| Formula | Symmetry | Case | Method | Remark | Mean atomic volume [Å³ per atom] | expt. |
|---|---|---|---|---|---|---|
| β-molybdenum disilicide | - | - | WC | - | 13.4 | MoSi2 (I4/mmm): volume 13.42 Å³/atom (diffraction) |
| Hg3S2Se | P31m | - | DFT-PBEsol | - | 26.7 | - |
| hexagonal copper monoselenide | - | started as P63/mmc | DFT-PBE | - | 20.7 | volume 19.31 Å³/atom (diffraction) |
| Ti2CrN3 | Immm | +1.6% biaxial strain in the (001) plane | DFT-PBEsol | - | 9.2 | - |
| GaAl5N4As2 | P3m1 | +3% biaxial strain in the (0001) plane | DFT-PBE | - | 14.9 | - |
| GeSi9 | Cm | - | PET-MAD-S 1.6 (machine-learned potential) | - | 20.4 | - |
| WMoN2 | P3m1 | - | PET-OMAD-S (machine-learned potential) | - | 9.9 | - |
| InGaAlSb3 | P3m1 | - | AM05 | - | 31.3 | - |
| Sn3C2Ge | P63mc | -2.25% biaxial strain in the (0001) plane | DFT-r2SCAN | - | 19.1 | - |
| ZrSi4C5 | I-4 | - | PET-MAD-S 1.6 (machine-learned potential) | - | 11.4 | - |
| WNbCo6 | P4/mmm | +2.4% biaxial strain in the (001) plane | PET-MAD-S 1.6 (machine-learned potential) | - | 11.8 | - |
| GeHf5N8 | Pm | - | DFT-PBEsol | - | 15.0 | - |
| HZO (HfZrO4) | Pmmn | +3% uniaxial strain along [010] | DFT-r2SCAN | - | 11.2 | - |
| ZrSi2N4 | R3m | +3.6% biaxial strain in the (0001) plane | PET-OMat-S (machine-learned potential) | - | 10.8 | - |
| HgGa2S4 | Aem2 | - | DFT-PBEsol | - | 22.1 | HgGa2S4 (I-4): volume 22.21 Å³/atom (diffraction) |
| Mo10RuFe4 | Amm2 | - | DFT-PBE | - | 14.3 | - |
| Cu2SSe | P3m1 | -1% uniaxial strain along [11-20] | rev-vdW-DF2 | - | 18.4 | - |
| Ta3Nb3Ge2 | R32 | +0.75% uniaxial strain along [0001] | DFT-PBEsol | - | 16.7 | - |
| RbNa2MnO3 | Pnma | - | PBE+U | - | 16.0 | - |
| PrNiGa | Pnma | - | DFT-PBE | - | 19.5 | - |
| tricobalt tellurate (Co3TeO6) | R3 | - | CHGNet 0.3.0 (machine-learned potential) | not the ground state | 11.1 | Co3TeO6 (C2/c): volume 11.28 Å³/atom (292 K, diffraction) |
| KSn2 | Fd-3m | - | PBE+D3(BJ) | - | 30.6 | - |
| MnCo5Pd2 | P3m1 | - | DFT (LDA) | doubtful | 11.2 | - |
| Sr3ZrSn2O9 | Cmmm | - | DFT-r2SCAN | - | 13.7 | - |